Computed values

We ran PET-OMat-S (machine-learned potential) on Ni3NbSi2 (No. 12) (remark: without LO-TO splitting) and found that its highest-frequency Γ mode without LO–TO splitting is 478 1/cm.

We ran PET-OMat-S (machine-learned potential) on CuFe3N (No. 221) (remark: without LO-TO splitting) and found that its highest-frequency Γ mode without LO–TO splitting is 595 1/cm.

We ran DFT-PBEsol on SnU (No. 123) (remark: without LO-TO splitting) and found that its highest-frequency Γ mode without LO–TO splitting is 156 1/cm.

We ran PET-OMat-S (machine-learned potential) on TaAl2C2 (P63/mmc) (remark: without LO-TO splitting) and found that its highest-frequency Γ mode without LO–TO splitting is 624 1/cm.

We ran MACE-MPA-0 (machine-learned potential) on ZrHfPb2O6 (No. 123) (remark: without LO-TO splitting) and found that its highest-frequency Γ mode without LO–TO splitting is 740 1/cm.

We ran PET-OMat-S (machine-learned potential) on Os2Ba2O7 (No. 227) (remark: without LO-TO splitting) and found that its highest-frequency Γ mode without LO–TO splitting is 526 1/cm.

We ran MACE-MPA-0 (machine-learned potential) on SrFe2O6 (P63/mcm) (remark: not the ground state; without LO-TO splitting) and found that its highest-frequency Γ mode without LO–TO splitting is 502 1/cm.

When Ta4Co5 (I4/mmm) is calculated with PET-OMat-S (machine-learned potential) (remark: without LO-TO splitting), the highest-frequency Γ mode without LO–TO splitting is 255 1/cm.

When LiRhSe2 (R-3m) is calculated with DFT (LDA) (remark: without LO-TO splitting), the highest-frequency Γ mode without LO–TO splitting is 242 1/cm.

We ran DFT-r2SCAN on Ni2Pt2CoMn (No. 10) (remark: without LO-TO splitting) and found that its highest-frequency Γ mode without LO–TO splitting is 285 1/cm.

We ran DFT-PBEsol on CaGaAsO (P63mc) (remark: without LO-TO splitting) and found that its highest-frequency Γ mode without LO–TO splitting is 618 1/cm.

When ThBi (R-3m) (+1% uniaxial strain along [0001]) is calculated with DFT-PBEsol (remark: without LO-TO splitting), the highest-frequency Γ mode without LO–TO splitting is 131 1/cm.

We ran DFT-PBEsol on otavite (CdCO3) (No. 167) (remark: without LO-TO splitting) and found that its highest-frequency Γ mode without LO–TO splitting is 1389 1/cm. Measurements on it find a highest zone-centre phonon of 1393 cm⁻¹ (powder, Raman at ambient conditions).

When HgSn2Pb2Te5 (No. 1) is calculated with PET-OMAD-S (machine-learned potential) (remark: without LO-TO splitting), the highest-frequency Γ mode without LO–TO splitting is 110 1/cm.

We ran DFT (LDA) on In2Co2Ir2ZrHf (No. 115) (remark: without LO-TO splitting) and found that its highest-frequency Γ mode without LO–TO splitting is 224 1/cm.

When BiNiPd6 (No. 123) is calculated with DFT (LDA) (remark: without LO-TO splitting), the highest-frequency Γ mode without LO–TO splitting is 229 1/cm.

When V2Si2O7 (No. 227) is calculated with DFT-r2SCAN (remark: without LO-TO splitting), the highest-frequency Γ mode without LO–TO splitting is 927 1/cm.

When GaNi2Na (No. 194) is calculated with HISS (remark: without LO-TO splitting), the highest-frequency Γ mode without LO–TO splitting is 278 1/cm.

We ran r2SCAN+D3(BJ) on C14H4S12 (P-1) (at 2 GPa) (remark: without LO-TO splitting) and found that its highest-frequency Γ mode without LO–TO splitting is 3183 1/cm.

When Al2NbTa2W3 (No. 6) is calculated with PET-OMat-S (machine-learned potential) (remark: without LO-TO splitting), the highest-frequency Γ mode without LO–TO splitting is 326 1/cm.

We ran DFT-PBEsol on thortveitite-type In2Si2O7 (under uniaxial strain of +2% in the [001] direction, other dimensions fixed) (remark: without LO-TO splitting) and found that its highest-frequency Γ mode without LO–TO splitting is 1111 1/cm. In the lab, unstrained In2Si2O7 (C2/m) shows a highest zone-centre phonon of 1175 cm⁻¹ (infrared spectroscopy).

When Cu2CaTe2 (No. 164) is calculated with SevenNet-0 (machine-learned potential) (remark: without LO-TO splitting), the highest-frequency Γ mode without LO–TO splitting is 154 1/cm.

When Ni4Y3Ge4 (No. 71) is calculated with DFT-PBEsol (remark: without LO-TO splitting), the highest-frequency Γ mode without LO–TO splitting is 245 1/cm.

When SiH8 (I-4m2) (at 1 GPa) is calculated with vdW-DF-C09 (remark: without LO-TO splitting), the highest-frequency Γ mode without LO–TO splitting is 4086 1/cm.